Computed values

compound & space group & system & method & remark & result & measured \\
\hline
B2AsP & I-42d & - & DFT (r2SCAN) & - & convex hull distance ΔE$_{hull}$ 17 meV/atom; cohesive energy per atom 4.95 eV/atom; density ρ 4.19 g/cm³ & - \\
rhombohedral Mn$_2$InTaO$_6$ & No. 146 & - & r²SCAN+U & - & manganese phonon band centre 187 cm^-1; indium phonon band centre 175 cm^-1; tantalum phonon band centre 171 cm^-1; oxygen phonon band centre 420 cm^-1 & - \\
rhombohedral GaGeSe & No. 166 & - & r²SCAN with spin–orbit coupling & The undoped crystal's own electrons and holes change the coefficient by 10 μV/K or more up to 10¹⁸ per cm³ at 900 K, and the second set's often at heavier doping and lower temperature too. Those values hang on the gap, and on giving electrons and holes the same relaxation time. r2SCAN usually makes a gap too narrow. HSE06 gives these bands a gap of 0.98 eV & undoped Seebeck coefficient α at 600 K (scattering rate ∝ DOS) -534 μV K⁻¹; undoped Seebeck coefficient α at 900 K (scattering rate ∝ DOS) -360 μV K⁻¹ & - \\
monoclinic SrFe(PO$_4$)F$_2$ & No. 14 & - & r²SCAN+U & - & magnetization M 0.00 Bohr magnetons per atom & - \\
monoclinic LaNb$_7$O$_{12}$ & No. 14 & - & DFT (r2SCAN) & - & cell volume per atom 12.5 Å³/atom & - \\
tetragonal Ba$_2$HI$_2$F & No. 115 & - & r²SCAN+rVV10 & - & ω$_{max}$ 848 cm^-1; ω$_{LO}$,max at Γ 848 cm^-1; first moment of the normalized phonon density of states 218 cm^-1; Debye temperature Θ$_D$ based on the mean phonon frequency ⟨ω⟩ 418 K; widest phononic band gap 484 cm^-1; zero-point vibrational energy 40.6 meV/atom & - \\
Ag3SbO4 & P4122 & electrons & r²SCAN with spin–orbit coupling & The undoped crystal's own electrons and holes change the coefficient by 10 μV/K or more up to 10¹⁸ per cm³ at 300 K, up to 10¹⁹ at 600 K and up to 10¹⁹ at 900 K, and the second set's often at heavier doping and lower temperature too. Those values hang on the gap, and on giving electrons and holes the same relaxation time. r2SCAN usually makes a gap too narrow. HSE06 gives these bands a gap of 1.04 eV & 900 K Seebeck coefficient when doped to 1e+18 carriers per cubic centimeter -161 μV K⁻¹; 900 K Seebeck coefficient when doped to 1e+19 carriers per cubic centimeter -163 μV K⁻¹; 900 K Seebeck coefficient when doped to 1e+20 carriers per cubic centimeter -134 μV K⁻¹ & - \\
cubic ZnMnCr$_4$Te$_8$ & No. 216 & - & r²SCAN+rVV10 & - & formation energy -0.49 eV/atom & - \\
Cu2In2Se3S & C2 & at 300 K & DFT (r2SCAN) & - & percentage ratio of third-order to harmonic forces under classical thermal sampling 22; percentage of the inverse lifetime of heat-carrying phonons due to four-phonon collisions 17; Wigner coherence term as a percentage of total κ$_L$ 2 & - \\
orthorhombic LaNi$_2$In & No. 51 & - & DFT (r2SCAN) & - & r.m.s. amplitude of vibration of indium parallel to the a axis at 298 K 0.099 angstrom; b-axis RMS displacement of In at 298 K 0.092 angstrom; √⟨u_c²⟩ of In at 298 K 0.101 angstrom & - \\
tetragonal CaMnBi$_2$ & No. 129 & XPS Ca 2p signal, reference: calcium, in space group 225 & DFT (r2SCAN) & - & core-level binding energy referenced to the Fermi level 346.00 eV; chemical shift of the core level -0.20 eV; core-level shift excluding final-state screening -0.43 eV; final-state contribution to the core-level shift 0.23 eV & - \\
tetragonal SnSi$_2$As$_4$ & No. 111 & absolute temperature 300 K & DFT (r2SCAN) & - & κ$_L$ along a 14 W m⁻¹ K⁻¹; b-axis lattice thermal conductivity 14 W m⁻¹ K⁻¹; lattice thermal conductivity along the c axis 8.8 W m⁻¹ K⁻¹ & - \\
orthorhombic BaSi$_2$ & No. 62 & electrons as charge carriers & HSE06 with spin–orbit coupling & - & 900 K Seebeck coefficient when doped to 1e+18 carriers per cubic centimeter -722 μV K⁻¹; 900 K Seebeck coefficient when doped to 1e+19 carriers per cubic centimeter -535 μV K⁻¹; 900 K Seebeck coefficient when doped to 1e+20 carriers per cubic centimeter -340 μV K⁻¹; 900 K Seebeck coefficient when doped to 1e+21 carriers per cubic centimeter -158 μV K⁻¹ & - \\
cubic Mg$_3$Mo$_2$Al$_{18}$ & No. 227 & - & DFT (r2SCAN) & - & average linear CTE at 1000 K 14.0 ppm/K; average linear CTE at 1300 K 14.0 ppm/K & - \\
monoclinic CrP$_4$ & No. 15 & - & DFT (r2SCAN) & - & pressure coefficient dω/dp of the highest optical phonon 5.0 cm-1/GPa; Grüneisen parameter of the highest-frequency mode 0.84; min. Grüneisen γ (modes ≥ 50 cm-1) 0.33; bulk modulus of elasticity 88 GPa & bulk modulus 132.3 GPa (powder, X-ray diffraction in a diamond anvil cell) \\
orthorhombic Zn$_2$SnGeN$_4$ & No. 31 & absolute temperature 300 K & DFT (r2SCAN) & - & κ$_L$ along a 47 W m⁻¹ K⁻¹; b-axis lattice thermal conductivity 39 W m⁻¹ K⁻¹; lattice thermal conductivity along the c axis 47 W m⁻¹ K⁻¹ & - \\